Computed values

Task: estimate the DFT (PBEsol) result for Li3Ga (Fm-3m).
Answer: formation enthalpy -0.21 eV per atom

Task: estimate the hybrid DFT (HSE06) result for TlAlS2 (I4/mcm).
Answer: computed smallest direct gap 1.30 eV

Experimentally, MnCoNiGe (alloy, Fm-3m) has a saturation moment per atom of 1.025 μB (5 K, magnetisation isotherm to 50 kOe).
Task: estimate the DFT (r2SCAN) result for MnCoNiGe (F4̄3m, No. 216).
Answer: site magnetic moment (max.) 3.64 Bohr magnetons, μ_0M 1.44 T, modulus of the electron spin polarization P(E_F) 36 % and ferromagnetic stabilization energy relative to the lowest competing magnetic order 106 meV per magnetic atom

Experimentally, LiPd (P-6m2) has a volume of 13.76 Å³/atom (diffraction).
Task: estimate the DFT (r2SCAN) result for LiPd (Cmmm, No. 65).
Answer: V/N 13.8 Å³ per atom

Q: What does r²SCAN+rVV10 give for Re₂CuAl₂ (I4/mmm, No. 139)?
A: The V/N is 13.7 Å³ per atom.

Q: What does DFT (r2SCAN) give for Zr₃Re₃Si₂P (P6̄2m, No. 189)?
A: The r2SCAN resistivity of a square wire of width 8 nm at 300 K is 71.7 μΩ-cm.

Task: estimate the r²SCAN+D3 result for Lu₂IrH₃I₂ (Cm, No. 8).
Answer: density 8.30 g cm⁻³ and Fermi-level density of states 0.188 per eV per atom

Q: What does anisotropic Eliashberg theory in PBEsol give for LuHf2Nb3In2 (P4/mmm)?
A: The superconducting critical temperature T_c (anisotropic Migdal–Eliashberg) is 7.8 K.